Calculated properties

AM05 predicts that ordered SrZr0.5Hf0.5O3 (Amm2) (under 2 GPa pressure) has a volume of 13.8 Å³ per atom.
GGA-PBE gives La3Ni2CuZn12 (P-62m) a volume of 18.0 Å³ per atom.
SevenNet-l3i5 (machine-learned potential) gives W7CrN8 (P3m1) a volume of 10.0 Å³ per atom.
PET-OMat-S (machine-learned potential) gives GaAl2N3 (P3m1) (+2% biaxial strain in the (11-20) plane) a volume of 11.4 Å³ per atom.
GGA-PBE predicts that KTiOS (Pmm2) has a volume of 22.3 Å³ per atom.
r2SCAN meta-GGA predicts that Au2In (P63/mmc) has a volume of 19.1 Å³ per atom.
GGA-PBE gives B2 PdCu a volume of 13.7 Å³ per atom. Experimentally, it has a volume of 13.34 Å³/atom (diffraction).
Stillinger-Weber (force field) predicts that CdTe (under 4 GPa pressure) has a volume of 30.5 Å³ per atom. Measurements on CdTe (F-43m) at ambient pressure find a volume of 34.01 Å³/atom (diffraction).
r2SCAN meta-GGA predicts that Al2PAs (P3m1) (+1% uniaxial strain along [11-20]) has a volume of 21.8 Å³ per atom.
GGA-PBE gives CoSi (P63/mmc) a volume of 14.9 Å³ per atom.
r2SCAN meta-GGA gives RbNiCl3 (P63/mmc) (-2.25% isotropic strain within the (0001) plane) a volume of 24.0 Å³ per atom. In experiments on unstrained RbNiCl3 (P63/mmc), the volume is 24.74 Å³/atom (diffraction).
GGA-PBE gives K2As2SnS6 (P-3) (uniaxial strain ∥ [11-20]: +0.75%) a volume of 27.2 Å³ per atom. In experiments on unstrained K2As2SnS6 (P-3), the volume is 25.59 Å³/atom (293 K, diffraction).
PET-MAD-S 1.6 (machine-learned potential) predicts that PbCaSb4O12 (P-31m) (uniaxial strain ∥ [1-100]: -2%) has a volume of 14.1 Å³ per atom.
SevenNet-l3i5 (machine-learned potential) gives AgTe2Se (I4/mmm) a volume of 26.6 Å³ per atom.
PET-MAD-S 1.6 (machine-learned potential) gives TaNbMo3 (Cm) (uniaxial strain ∥ [010]: -2%) a volume of 16.4 Å³ per atom.
GGA-PBE predicts that Mg2Cd2Zn3Te7 (R3m) has a volume of 32.9 Å³ per atom.